Simulation summary

HSEsol gives wurtzite BeTe in P63mc an electronic permittivity of 6.82, a lowest optical vibration at Γ of 69 cm⁻¹ and a highest vibration at Γ, with the longitudinal shift of 522 cm⁻¹. In experiments on BeTe (F-43m), the electronic permittivity is 6.9. a model fitted to full electron-phonon transport (PBEsol, on bands fitted to HSE06's, with spin-orbit coupling) gives tetragonal CdInAlTe₄ in I4̄, tetragonal a peak power factor with electrons of 7 μW/(cm K²). r²SCAN+rVV10 predicts that hexagonal RbNaNb₂Se₄ in P6₃/mmc, hexagonal has a density of 5.80 g/cm³ and an energy above competing phases of 33 meV/atom. DFT-r2SCAN gives monoclinic Na₂ZnSn₅ in Cc, monoclinic a computed band gap of 0.55 eV.